Formula; Symmetry; Case; Functional; Result; observed
C6H12O2; P-1; -; rVV10; calculated bandgap 5.06 eV; -
GeH6Mg; R-3; -; DFT-HSE06; calculated bandgap 1.40 eV; -
Ni3Sn; P63/mmc; +3% uniaxial strain along [11-20]; DFT-r2SCAN; volume per atom 12.7 Å3/atom; unstrained Ni3Sn (P63/mmc): volume = 12.89 Å³/atom (diffraction)
MnFePtNi5; Amm2; +3% uniaxial strain along [100]; DFT-PBEsol; "unit-cell parameter a 3.668 Å; unit-cell edge length b 7.089 Å; unit-cell parameter c 7.088 Å; ρ_calc 10.80 g/cm³; avg. NN distance r_NN 2.456 Å; shortest Pt–neighbor distance in the first coordination shell 2.493 Å"; -
AuMgY2; Fm-3m; under biaxial strain of +2% in the (111) plane, other dimensions fixed; DFT (LDA); calculated bandgap 0.00 eV; -
C8H5ClN2O6; P-1; -; rVV10; "unit-cell parameter a 4.783 Å; unit-cell edge length b 9.405 Å; unit-cell parameter c 11.28 Å; ρ_calc 1.788 g/cm³; avg. NN distance r_NN 1.239 Å"; a = 4.858, b = 9.444, c = 11.369 Å (single crystal, 93 K, single-crystal X-ray diffraction, on the paper's own axes)
Au6BiCd; Pmm2; -; MS-PBEl; volume per atom 18.9 Å3/atom; -
Ge4Ni4Ti3; Immm; under biaxial strain of +0.5% in the (001) plane; PET-OMat-S (machine-learned potential); "energy relative to the unstrained structure 0.579 meV/atom; half-trace of the in-plane stress tensor (compression negative) 1.336 GPa"; -